DFT results

When Hg4Zn2S3Se3 (P3m1) (-2.25% biaxial strain in the (0001) plane) is calculated with r²SCAN, the out-of-plane strain ε⊥ for the (0001) orientation is 1.785 %.

We ran r²SCAN on zinc metatitanate (ZnTiO3) (P-1) (+2% (001) biaxial strain) and found that its length of lattice vector a is 5.568 Å, its lattice constant b is 5.603 Å, its lattice parameter c is 5.689 Å, its ρ is 3.729 g/cm^3, its mean nearest-neighbor separation is 1.848 Å and its shortest bond length from O to its first coordination sphere is 1.758 Å. Experimentally, unstrained ZnTiO3 (R-3) has a density of 5.12 g/cm³ (298 K).

When Cu2CdPbS2Se2 (Fmm2) is calculated with r²SCAN, the lowest zone-center optical phonon frequency (negative if imaginary) is 53.30 cm-1, the κl,avg (300 K) is 4.658 W m⁻¹ K⁻¹ and the Tr(κL)/3 at 300 K with zero isotopic mass variance is 4.696 W m⁻¹ K⁻¹.

We ran HSE03 on CuAuSn (R-3m) (fixed CuInSn cell) and found that its N(E) within ~0.2 eV of EF is 0.317 states/eV per atom.

When zirconium carbide (ZrC) (P6/mmm) is calculated with revTPSS, the N(E) within ~0.2 eV of EF is 0.485 states/eV per atom.

When Ca2MgRu2 (Immm) is calculated with GGA-PBEsol, the ρ is 4.775 g/cm^3, the mean nearest-neighbor separation is 2.706 Å, the length of lattice vector a is 4.664 Å, the lattice constant b is 4.945 Å, the lattice parameter c is 9.245 Å and the average distance from the Ru site to its 3 nearest neighbors is 2.535 Å.

We ran PET-MAD-S 1.6 (machine-learned potential) on Ca2Ir2ZnSi (P4mm) and found that its enthalpy of formation is -0.64 eV per atom.

We ran PBEsol+SOC on Y2Ir2Cu (Immm) and found that its N(E) within ~0.2 eV of EF is 0.640 states/eV per atom.

When bismuthinite (bismuth sulfide) (Pnma) (shear strain of +1.2% between the [010] and [100] directions) is calculated with rVV10, the E_strained − E_unstrained is 0.064 meV per atom and the shear stress is 0.066 GPa.

We ran HSE on Rb2ZnF6 (Fm-3m) (remark: doubtful: a missing or small moment may come from starting with too little spin, or none) and found that its computed Eg is 0.00 eV.

We ran r²SCAN on ilmenite-type magnesium metagermanate (R-3) (-0.5% [0001] uniaxial strain) and found that its length of lattice vector a is 4.949 Å, its lattice parameter c is 13.66 Å, its ρ is 4.983 g/cm^3, its mean nearest-neighbor separation is 1.896 Å, its shortest bond length from Mg to its first coordination sphere is 2.015 Å and its distance from Mg to its farthest first-shell neighbor is 2.163 Å. Experimentally, unstrained MgGeO3 (R-3) has a = 4.937, c = 13.741 Å (298 K, X-ray powder diffraction). Experimentally, unstrained MgGeO3 (ilmenite, R-3) has a density of 4.97 g/cm³.

When Ga5Al3N7As (P3m1) is calculated with MACE-MPA-0 (machine-learned potential), the enthalpy of formation is -0.67 eV per atom.

When InGa5BAs7 (R3m) (+3% [0001] uniaxial strain) is calculated with GGA-PBEsol, the average volume per atom is 22.5 Å3/atom.

When CaCdYZn (P4mm) is calculated with GGA-PBEsol, the Debye temperature (elastic) is 260.6 K.

We ran r²SCAN on Ta2AlC MAX phase (P63/mmc) (-3% (11-20) biaxial strain) and found that its average volume per atom is 13.7 Å3/atom.

We ran GGA-PBEsol on TiSiC2 (P-4m2) and found that its lowest zone-center optical phonon frequency (negative if imaginary) is 256.0 cm-1.